Calculated properties

PET-OMat-S (machine-learned potential) gives NbMn in Cmmm a volume of 15 Å³/atom.

r2SCAN+D3(BJ) gives orpiment (As2S3) in P2_1/c a volume of 24 Å³/atom. When it is measured, the volume is 23.38 Å³/atom (diffraction).

PBEsol predicts that HfScZr2Cu4Si8 in I4mm has a volume of 15 Å³/atom.

GFN1-xTB (tight binding) predicts that ordered Ge0.25Si0.75 in Cm has a volume of 23 Å³/atom.

PET-MAD-S 1.6 (machine-learned potential) gives LaRu3Si2 in P6/mmm a volume of 17 Å³/atom. As measured, LaRu3Si2 (P63/m) has a volume of 16.55 Å³/atom (diffraction).

MS2 predicts that GaB3P4 in P-43m has a volume of 14 Å³/atom.

rev-vdW-DF2 predicts that NbWS4 in Pmma has a volume of 19 Å³/atom.

SevenNet-0 (machine-learned potential) gives LiTaO3 in C2/m a volume of 12 Å³/atom. In experiments on LiTaO3 (R3c), the volume is 10.57 Å³/atom (293 K, diffraction).

r2SCAN+D3(BJ) gives ordered GaTe0.5Se0.5 in R3m a volume of 27 Å³/atom.

PBE predicts that HfTiO4 in I-4m2 has a volume of 13 Å³/atom.

PBE gives ordered Si0.25Ge0.75O2 in P3 a volume of 18 Å³/atom.

PBE predicts that ordered ZnTe0.25S0.75 in P-43m has a volume of 22 Å³/atom.

MACE-MPA-0 (machine-learned potential) gives ZrCoH3 in Cmcm a volume of 8 Å³/atom.

PBEsol gives ordered YAl2.5In0.5N4 in R-3m a volume of 10 Å³/atom.

PET-OMAD-S (machine-learned potential) gives CsCl-type RuAl a volume of 13 Å³/atom. When it is measured, the volume is 13.39 Å³/atom (diffraction).

AM05 gives AlN a volume of 11 Å³/atom. Experimentally, it has a volume of 10.43 Å³/atom (diffraction).

MACE-MPA-0 (machine-learned potential) predicts that ordered Sn0.5GeSi5.5C in Cm has a volume of 19 Å³/atom.

PBE predicts that Zn4La2C2AsP in P4mm has a volume of 19 Å³/atom.

PBEsol predicts that Pb2ZrTiO6 in P4mm has a volume of 14 Å³/atom.

LDA predicts that LaYH6O6 in P-6 has a volume of 9 Å³/atom.

PBE gives GaP a volume of 21 Å³/atom. In the lab, it shows a volume of 20.24 Å³/atom (diffraction).

LDA predicts that Ga2Al3As2Sb3 in Cm has a volume of 26 Å³/atom.

PBE+D3(BJ) predicts that Cu has a volume of 11 Å³/atom. In the lab, it shows a volume of 11.79 Å³/atom (293 K, diffraction).

PET-OMAD-S (machine-learned potential) predicts that ordered Si0.125Ge0.875 in R3 has a volume of 20 Å³/atom.

PET-MAD-S 1.6 (machine-learned potential) predicts that HfSn5C6 in P31m has a volume of 16 Å³/atom.

PBE predicts that rocksalt SrTe in Fm-3m has a volume of 38 Å³/atom.

PET-OMat-S+D3(BJ) (machine-learned potential) predicts that ordered GaTe0.25Se0.5S0.25 in P2/m has a volume of 25 Å³/atom.

r2SCAN gives Ni3RuSi8 in Pm-3m a volume of 13 Å³/atom.

vdW-DF-cx gives Mo12IrRhNi2 in Fm-3 a volume of 15 Å³/atom.

PBE+D3(BJ) gives ordered BiSbS0.5Se2.5 in C2/m a volume of 27 Å³/atom.

PBEsol gives MnFeRh2 in Fm-3m (remark: doubtful) a volume of 13 Å³/atom.

PBEsol gives Al3InSb4 in P-43m a volume of 31 Å³/atom.